Simulation summary

formula & space group & case & functional & remark & result & lab value \\
\hline
TiMnSb & P4/nmm & shear strain of +2.25% between the [001] and [100] directions & GGA-PBEsol & - & calculated band gap 0.00 eV & - \\
Ag2InGaO4 & P-3m1 & - & r²SCAN & - & enthalpy of formation -1.31 eV atom⁻¹ & - \\
Hf4CuNi3Ge8 & I-42m & - & r²SCAN & - & DOS within ~0.4 eV of E_F 0.552 states/eV per atom & - \\
TmCuGe & P63mc & +2.4% uniaxial strain along [11-20] & HSE & - & DOS within ~0.2 eV of E_F 0.129 states/eV per atom; spin polarisation near the Fermi level 9.79 %; largest local spin magnetic moment μ_spin 2.006 μ_B & - \\
zircon LuVO4 & - & ε_biax = +3% in the (001) plane, all other strains zero & PET-MAD-S 1.6 (machine-learned potential) & - & strain energy 19.76 meV per atom; average in-plane normal stress (+ tensile, − compressive) 7.562 GPa & - \\
Y2Zr2Se7 & C2/m & - & optPBE-vdW & - & calculated minimum direct band gap 1.232 eV & - \\
Nb4Cu3Rh & Pmmm & - & GGA-PBEsol & - & K_0 196 GPa & - \\
BaSrY2O5 & P-1 & P-1 site ordering, fraction of unlike pairs = 100% & r²SCAN & - & volume per atom 16.7 Å³/atom & - \\
BaIr2Tl5 & Immm & at p = 4.5 GPa & vdW-DF2 & - & DOS within ~0.2 eV of E_F 0.445 states/eV per atom & - \\
Ni3Cu2Co2 & C2/m & - & MACE-MPA-0 (machine-learned potential) & - & volume per atom 11.2 Å³/atom & - \\
Ga2Al2NP3 & P3m1 & - & r²SCAN & - & enthalpy of formation -0.56 eV atom⁻¹ & - \\
Ta3Ir2 & P4/mmm & - & BLYP & - & volume per atom 17.4 Å³/atom & - \\
Na3SbF6 & R3 & - & GGA-PBEsol & - & enthalpy of formation -2.57 eV atom⁻¹ & - \\
Ir5NiCu4 & P3m1 & - & r²SCAN & - & enthalpy of formation 0.11 eV atom⁻¹ & - \\
MnFe15 & Pm-3m & - & GGA-PBEsol & - & magnetic moment 2.03 Bohr magnetons per atom & - \\
AgCdAsS4 & I-4 & - & GGA-PBEsol & - & static k value 10.2 & - \\
BaPdS3 & P6_3/mmc & - & GGA-PBEsol & doubtful: the cell is unstable against strain in DFT & elastic stiffness constant C11 83.37 GPa; elastic stiffness constant C12 29.80 GPa; elastic stiffness constant C13 27.48 GPa; elastic stiffness constant C33 78.17 GPa; elastic stiffness constant C44 -13.75 GPa & - \\
NbRuO4 & Cmmm & - & r²SCAN & - & enthalpy of formation -2.07 eV atom⁻¹ & - \\
CuNbO3 & P2_1/c & biaxially strained by -0.8% in the (100) plane & GGA-PBEsol & - & volume per atom 10.8 Å³/atom & unstrained CuNbO3 (C2/m): volume = 13.54 Å³/atom (diffraction) \\
UCuSn & P63/mmc & +2% biaxial strain in the (0001) plane & r²SCAN & - & magnetic moment 1.02 Bohr magnetons per atom & - \\
Ni3CoPt4 & C2/m & - & GGA-PBEsol & - & DOS within ~0.2 eV of E_F 1.277 states/eV per atom; spin polarisation near the Fermi level -47.53 %; largest local spin magnetic moment μ_spin 1.925 μ_B & - \\
GaAl2As3 & P3m1 & - & GGA-PBEsol & - & volume per atom 23.0 Å³/atom & - \\
NiAs-type MgTe & P6_3/mmc & under uniaxial strain of +1% in the [1-100] direction & GGA-PBEsol & - & volume per atom 25.9 Å³/atom & unstrained MgTe (P63mc): volume = 33.00 Å³/atom (diffraction) \\
Cd5S3Te2 & Imm2 & biaxially strained by +0.75% in the (010) plane & Stillinger-Weber (force field) & - & volume per atom 28.5 Å³/atom & - \\
3R-NbS2 & - & at p = 4 GPa & DFT-LDA & - & reflectance at 589 nm 29.37 %; refractive index at 589 nm 3.340; extinction coefficient κ (λ = 589 nm) 0.286; refractive index at 193 nm 1.854; extinction coefficient κ (λ = 193 nm) 2.372 & - \\
LiCa5Hg5Sn & Imm2 & - & GAM & doubtful: it includes the strain energy of another functional's geometry & enthalpy of formation -0.18 eV atom⁻¹ & - \\
Ga2Al2P3Sb & R3m & - & r²SCAN & - & K_0 76 GPa & - \\
Cd6ZnS2Se5 & R3m & biaxially strained by -1.2% in the (0001) plane & HSE & - & calculated minimum direct band gap 1.589 eV & - \\
Na2ScSbS4 & P2/m & - & rMS-RPBEl & - & volume per atom 22.3 Å³/atom & - \\
Au2CdSnS4 & I-42m & - & PBEsol+D3(BJ) & - & softest optical mode frequency at q = 0 (negative if unstable) -41.76 cm^-1 & - \\
Ga3Al2N4P & R3m & under uniaxial strain of -1.2% in the [0001] direction & PET-OMAD-S (machine-learned potential) & - & volume per atom 12.3 Å³/atom & - \\
LaMnNP & P4/nmm & - & N12-SX & - & magnetic moment 0.46 Bohr magnetons per atom & - \\